{"formula": "Co₃Ga", "sg": "Pm3̄m, No. 221", "case": "-2% equibiaxial strain in (001)", "xc": "PBEsol", "electronic DOS in a window of about ±0.2 eV centered on the Fermi energy [states/eV per atom]": 1.572, "average vF [10⁵ m/s]": 1.544, "spin polarization near EF [%]": -81.44, "maximum local spin moment [Bohr magnetons]": 1.392, "magneto-crystalline anisotropy energy per atom (positive values indicate an easy axis) [meV per atom]": -0.002, "magnetocrystalline anisotropy constant K (K > 0 for an easy axis) [MJ/m³]": -0.026}
{"formula": "Ca₃IrO₆", "sg": "Fm3̄m, No. 225", "xc": "LDA", "electronic DOS in a window of about ±0.2 eV centered on the Fermi energy [states/eV per atom]": 0.654, "maximum local spin moment [Bohr magnetons]": 0.000}
{"formula": "lanthanum (La)", "sg": "Im3̄m, No. 229", "case": "under an applied pressure of 2 GPa", "xc": "r2SCAN", "electronic DOS in a window of about ±0.2 eV centered on the Fermi energy [states/eV per atom]": 2.660, "average vF [10⁵ m/s]": 3.136, "elastic constant C11 [GPa]": -20.59, "elastic constant C12 [GPa]": 54.49, "elastic constant C44 [GPa]": 0.19, "expt.": "La (bcc, Im-3m) at ambient pressure: C44 10 GPa (bcc phase, stabilised by temperature)"}
{"formula": "Ta₂CN", "sg": "P3m1, No. 156", "xc": "PBEsol", "electronic DOS in a window of about ±0.2 eV centered on the Fermi energy [states/eV per atom]": 0.610, "average vF [10⁵ m/s]": 3.605}
{"formula": "NiCo₆Ge", "sg": "P6̄m2, No. 187", "xc": "r2SCAN", "electronic DOS in a window of about ±0.2 eV centered on the Fermi energy [states/eV per atom]": 0.803, "spin polarization near EF [%]": -59.96, "G_VRH [GPa]": 47.19, "Young's modulus E in the Hill approximation [GPa]": 130.8, "elastic constant C11 [GPa]": 246.9, "elastic constant C12 [GPa]": 215.2}
{"formula": "La₂CuIrAs₂O₂", "sg": "P4̄m2, No. 115", "case": "-4.5% equibiaxial strain in (001)", "xc": "r2SCAN", "electronic DOS in a window of about ±0.2 eV centered on the Fermi energy [states/eV per atom]": 0.486, "E_strained − E_unstrained [meV per atom]": 34.02, "average in-plane stress (tensile positive) [GPa]": -6.221}
{"formula": "Ag₃Ni₃Al", "sg": "R3m, No. 160", "case": "with the lattice vectors of Ag₃Cu₃Al", "xc": "r2SCAN", "electronic DOS in a window of about ±0.2 eV centered on the Fermi energy [states/eV per atom]": 0.665, "spin polarization near EF [%]": -19.32, "maximum local spin moment [Bohr magnetons]": 0.594}
{"formula": "Sc₃CoAg₂", "sg": "P4/mmm, No. 123", "xc": "LDA", "electronic DOS in a window of about ±0.2 eV centered on the Fermi energy [states/eV per atom]": 0.917, "maximum local spin moment [Bohr magnetons]": 0.000}
{"formula": "Cr3Mo5", "sg": "Im-3m", "xc": "LDA (VWN)", "electronic DOS in a window of about ±0.2 eV centered on the Fermi energy [states/eV per atom]": 0.695}
{"formula": "Ni₄Sn₃Bi", "sg": "Cm, No. 8", "xc": "SG4", "electronic DOS in a window of about ±0.2 eV centered on the Fermi energy [states/eV per atom]": 0.493}
{"formula": "Ti3Cu4", "sg": "I4/mmm", "case": "-1.2% biaxial strain in the (001) plane", "xc": "PBEsol+SOC", "electronic DOS in a window of about ±0.2 eV centered on the Fermi energy [states/eV per atom]": 0.520, "maximum local spin moment [Bohr magnetons]": 0.297, "largest magnitude of the atomic orbital moment μL [Bohr magnetons]": 0.003, "expt.": "unstrained Ti3Cu4 (I4/mmm): ordered moment 0.17 μB (single crystal, for Ti, 5 K, single-crystal neutron diffraction)"}
{"formula": "AgZrNO", "sg": "P4/mmm, No. 123", "case": "under an applied pressure of 10 GPa", "xc": "PBEsol", "electronic DOS in a window of about ±0.2 eV centered on the Fermi energy [states/eV per atom]": 0.216, "average vF [10⁵ m/s]": 6.698}
{"formula": "LuTi₂Ir₂", "sg": "I4/mmm, No. 139", "xc": "PBEsol", "electronic DOS in a window of about ±0.2 eV centered on the Fermi energy [states/eV per atom]": 0.909}
{"formula": "blue gold (AuIn₂)", "case": "sheared by +3.6% between the [001] and [110] axes", "xc": "PBEsol", "remark": "doubtful: the k-mesh, or the interpolation on it, may be too coarse", "electronic DOS in a window of about ±0.2 eV centered on the Fermi energy [states/eV per atom]": 0.347, "average vF [10⁵ m/s]": 11.27}
{"formula": "NiFe", "sg": "P4₂/mmc, No. 131", "case": "relaxed from P42/mmc", "xc": "HSE06", "electronic DOS in a window of about ±0.2 eV centered on the Fermi energy [states/eV per atom]": 0.320, "spin polarization near EF [%]": -44.70, "maximum local spin moment [Bohr magnetons]": 3.289, "expt.": "Fe0.5Ni0.5 (alloy, Fm-3m): ordered moment 2.54 μB (single crystal, for Fe, 300 K, disordered, neutron scattering)"}
{"formula": "Ta₅Ru", "sg": "C2/m, No. 12", "case": "-0.5% equibiaxial strain in (001)", "xc": "WC", "electronic DOS in a window of about ±0.2 eV centered on the Fermi energy [states/eV per atom]": 0.701}
{"formula": "Au₃Ge", "sg": "I4/mmm, No. 139", "xc": "rMS-RPBEl", "electronic DOS in a window of about ±0.2 eV centered on the Fermi energy [states/eV per atom]": 0.261, "average vF [10⁵ m/s]": 8.766, "relative energy vs. the Pmmn polymorph [meV per atom]": 9.26}
{"formula": "FeCoPI", "case": "nanosheet", "xc": "PBEsol", "remark": "doubtful", "electronic DOS in a window of about ±0.2 eV centered on the Fermi energy [states/eV per atom]": 0.611}
{"formula": "Fe₂Pt", "sg": "P3̄m1, No. 164", "xc": "r2SCAN", "electronic DOS in a window of about ±0.2 eV centered on the Fermi energy [states/eV per atom]": 0.931, "spin polarization near EF [%]": -69.95, "maximum local spin moment [Bohr magnetons]": 3.219}
{"formula": "Ta4VFe", "sg": "C2/m", "xc": "PBEsol", "electronic DOS in a window of about ±0.2 eV centered on the Fermi energy [states/eV per atom]": 0.834, "maximum local spin moment [Bohr magnetons]": 0.166}
{"formula": "FePd₇", "sg": "Fm3̄m, No. 225", "case": "+2.25% equibiaxial strain in (110)", "xc": "HSE06", "remark": "doubtful: the cells may be in different spin or electronic states, so their differences needn't come from the stated change", "electronic DOS in a window of about ±0.2 eV centered on the Fermi energy [states/eV per atom]": 0.463, "spin polarization near EF [%]": -65.10, "maximum local spin moment [Bohr magnetons]": 3.698}
{"formula": "Ti3Co2Cu", "sg": "P4/mmm", "case": "+0.75% shear strain between [001] and [100]", "xc": "PBEsol", "electronic DOS in a window of about ±0.2 eV centered on the Fermi energy [states/eV per atom]": 1.175, "E_strained − E_unstrained [meV per atom]": 0.137, "tangential stress [GPa]": 0.448}
{"formula": "PdAgZnCd", "sg": "F4̄3m, No. 216", "xc": "PBEsol", "electronic DOS in a window of about ±0.2 eV centered on the Fermi energy [states/eV per atom]": 0.308, "average vF [10⁵ m/s]": 11.90, "G_VRH [GPa]": 17.64, "Young's modulus E in the Hill approximation [GPa]": 50.58, "elastic constant C11 [GPa]": 128.7, "elastic constant C12 [GPa]": 125.7}
{"formula": "Pt₂CuAl", "sg": "P4/mmm, No. 123", "xc": "PBEsol", "electronic DOS in a window of about ±0.2 eV centered on the Fermi energy [states/eV per atom]": 0.184, "average vF [10⁵ m/s]": 6.044}
{"formula": "UIr₃B₂", "sg": "P6/mmm, No. 191", "case": "uniaxial strain ε = +1.5% along [0001]", "xc": "LDA", "electronic DOS in a window of about ±0.2 eV centered on the Fermi energy [states/eV per atom]": 1.323, "spin polarization near EF [%]": 68.59, "maximum local spin moment [Bohr magnetons]": 1.669, "E_strained − E_unstrained [meV per atom]": 2.093, "σ (uniaxial, tension positive) [GPa]": 3.820}
{"formula": "TiAu₄", "sg": "C2/m, No. 12", "xc": "WC", "electronic DOS in a window of about ±0.2 eV centered on the Fermi energy [states/eV per atom]": 0.476}
{"formula": "TiCo2Ga", "sg": "Fm-3m", "xc": "PBEsol", "electronic DOS in a window of about ±0.2 eV centered on the Fermi energy [states/eV per atom]": 0.519, "average vF [10⁵ m/s]": 2.766, "spin polarization near EF [%]": 56.85, "G_VRH [GPa]": 90.78, "Young's modulus E in the Hill approximation [GPa]": 237.3, "elastic constant C11 [GPa]": 278.9}
{"formula": "La2PdAs2", "sg": "P63/mmc", "case": "+1% biaxial strain in the (0001) plane", "xc": "r2SCAN", "electronic DOS in a window of about ±0.2 eV centered on the Fermi energy [states/eV per atom]": 0.148, "E_strained − E_unstrained [meV per atom]": 2.759, "average in-plane stress (tensile positive) [GPa]": 1.853}
{"formula": "KSnS₂", "sg": "R3̄m, No. 166", "xc": "LDA", "electronic DOS in a window of about ±0.2 eV centered on the Fermi energy [states/eV per atom]": 0.779, "average vF [10⁵ m/s]": 2.318, "G_VRH [GPa]": 18.65, "Young's modulus E in the Hill approximation [GPa]": 49.03, "elastic constant C11 [GPa]": 63.46, "elastic constant C12 [GPa]": 29.65}
{"formula": "MnPt₄Ni₅", "sg": "P4/m, No. 83", "xc": "LDA", "electronic DOS in a window of about ±0.2 eV centered on the Fermi energy [states/eV per atom]": 1.693, "spin polarization near EF [%]": -4.92, "maximum local spin moment [Bohr magnetons]": 3.002}
{"formula": "ordered Ta₀.₆Nb₀.₄C", "sg": "Immm, No. 71", "xc": "optB88-vdW", "electronic DOS in a window of about ±0.2 eV centered on the Fermi energy [states/eV per atom]": 0.338}
{"formula": "NbSn₂Te₃SSe₂", "sg": "Cm, No. 8", "xc": "HSE06+D3(BJ)", "electronic DOS in a window of about ±0.2 eV centered on the Fermi energy [states/eV per atom]": 0.140}